Computed values

When SmRh2 in Fd-3m is calculated with rVV10 (remark: 4f moments left out), the magnetization M is 0.00 μ_B/atom. As measured, SmRh2 (Fd-3m) has a saturation moment per atom of 0.11 μB (polycrystal, 2 K, vibrating sample magnetometry at 5 T).
When cubic double perovskite barium zinc tungstate is calculated with revPBE, the clamped-ion dielectric permittivity ε(∞) is 4.88.
We ran PBE+U on NiSO₄ (nickelous sulfate) in #63 and found that its theoretical smallest direct band-gap energy Eg,dir is 3.56 eV.
We ran rVV10 on chalcopyrite cadmium silicon diphosphide and found that its isotropic shear modulus is 38.7 GPa, its tensile modulus (isotropic) is 99.0 GPa, its isotropic transverse contraction ratio is 0.277, its elastic tensor component C11 is 114 GPa, its elastic tensor component C12 is 52.9 GPa and its elastic tensor component C13 is 58.9 GPa.
We ran revPBE on spherocobaltite (cobaltous carbonate) and found that its volume is 9.9 Å^3/atom. As measured, it has a volume of 9.37 Å³/atom (diffraction).
We ran B3LYP on VOCl (vanadium oxymonochloride) in #59 (remark: it relaxed far from the starting structure) and found that its volume is 26.3 Å^3/atom. As measured, it has a volume of 16.44 Å³/atom (diffraction).
We ran revPBE on Re₂P in #62 and found that its formation enthalpy is -0.27 eV/atom.
We ran MS2 on chalcopyrite zinc silicon diphosphide in #122 and found that its cell length a is 5.367 Å and its lattice constant c is 10.437 Å. As measured, it has a = 5.4, c = 10.44 Å.
When Co₃Sn₂S₂ in #166 is calculated with PBEsol, the magnetization M is 0.14 μ_B/atom. In experiments on it, the saturation moment per atom is 0.13 μB (shandite).
We ran r2SCAN+rVV10 on FeCr2O4 in Fd-3m and found that its cell length a is 8.328 Å. When it is measured, a = 8.361 Å (spinel).
When NiO in Fm-3m is calculated with PBE+U, the elastic tensor component C33 is 326 GPa, the elastic tensor component C44 is 86.4 GPa and the elastic tensor component C66 is 86.4 GPa. Experimentally, it has a C44 of 110 GPa (298 K, experiment quoted from du Plessis et al. 1971).
When CsSbSe₂ in #14 is calculated with r2SCAN+D4, the cell length a is 7.702 Å, the cell length b is 10.228 Å, the lattice constant c is 7.476 Å and the ∠(a, c) is 102.40 degrees.
We ran HSE06 on Na₂CdGe₂S₆ in #9 (single point on the r2SCAN geometry) and found that its theoretical band gap Eg is 3.43 eV.
We ran LDA on CdCl2-type nickelous chloride in #166 and found that its cell length a is 3.371 Å and its lattice constant c is 16.302 Å. Measurements on it find a = 3.47 Å.
When tetragonal lanthanum oxide chloride in #129 is calculated with HSEsol, the cell length a is 4.073 Å and the lattice constant c is 6.840 Å. Experiment gives it a = 4.119, c = 6.883 Å (PbFCl type).
We ran r2SCAN+D4 on CsYTe₃O₈ in #148 and found that its formation enthalpy is -1.86 eV/atom.
When LiF in Fm-3m is calculated with LDA (remark: without LO-TO splitting), the highest-frequency Γ mode without LO–TO splitting is 340 cm⁻¹. Measurements on it find a highest zone-centre phonon of 305.2 cm⁻¹.
When Ba3Zr2S7 in P42/mnm is calculated with r2SCANh, the cell length a is 7.118 Å and the lattice constant c is 25.430 Å. In the lab, it shows a = 7.071, c = 25.418 Å (n=2 Ruddlesden-Popper, tetragonal, single crystal, 100 K, single-crystal X-ray diffraction).
We ran AM05 on CsInTe₂ in #15 and found that its volume is 44.1 Å^3/atom. Experiment gives it a volume of 42.56 Å³/atom (293 K, diffraction).
When α-aluminum(III) oxide is calculated with r2SCANh, the volume is 8.4 Å^3/atom. In experiments on it, the volume is 8.50 Å³/atom (diffraction).
We ran HSE06 on tetragonal lithium yttrium tetrafluoride and found that its elastic tensor component C33 is 165 GPa, its elastic tensor component C44 is 40.9 GPa and its elastic tensor component C66 is 26.3 GPa. In experiments on it, the C33 is 156 GPa (single crystal), the C44 is 40.9 GPa (single crystal) and the C66 is 17.7 GPa (tetragonal, single crystal, 298 K).
We ran PBE on NiNb₂O₆ (nickel(II) niobate) in #60 and found that its spin moment per Ni atom is 1.54 μB.
We ran HSEsol on hexagonal Mn3Ge in P63/mmc and found that its spin moment per Mn atom is 4.20 μB. When it is measured, the ordered moment is 2 μB (hexagonal, for Mn, neutron diffraction).
We ran rVV10 on fcc yttrium(II) hydride and found that its volume is 11.9 Å^3/atom. Experiment gives it a volume of 12.02 Å³/atom (diffraction).
When rock-salt titanium(III) nitride in #225 is calculated with r2SCAN0, the TO phonon wavenumber at the Brillouin zone centre is 554 cm⁻¹.
When rutile germanium(IV) oxide is calculated with PBEsol, the elastic tensor component C33 is 536 GPa, the elastic tensor component C44 is 142 GPa and the elastic tensor component C66 is 244 GPa. In the lab, GeO2 (P42/mnm) shows a C33 of 599.4 GPa (rutile structure, 298 K), a C44 of 161.5 GPa (single crystal, ultrasonics) and a C66 of 258.4 GPa (single crystal, ultrasonics).
When bismuthinite (Bi2S3) in Pnma is calculated with PBE, the clamped-ion dielectric permittivity ε(∞) is 12.2. Experiment gives it an electronic permittivity of 10.9 (orthorhombic).
We ran rVV10 on PbCl2-type ThS2 in Pnma and found that its formation enthalpy is -2.12 eV/atom. In experiments on it, the formation enthalpy is -626.3 kJ/mol, or -2.164 eV/atom (298 K).
We ran r2SCAN+D4 on BaSm₂ZnO₅ in #62 and found that its volume is 14.5 Å^3/atom. In experiments on it, the volume is 14.59 Å³/atom (diffraction).
We ran r2SCAN+D3 on CsH2PO4 in P21/m and found that its volume is 14.1 Å^3/atom. In the lab, it shows a volume of 14.67 Å³/atom (diffraction).
We ran HSE06 on beryl (Be₃Al₂Si₆O₁₈) and found that its clamped-ion dielectric permittivity ε(∞) is 2.39.
We ran PBE on Eu₂O₂(SO₄) (europium oxysulfate) in #15 and found that its volume is 12.9 Å^3/atom. Experimentally, it has a volume of 12.36 Å³/atom (diffraction).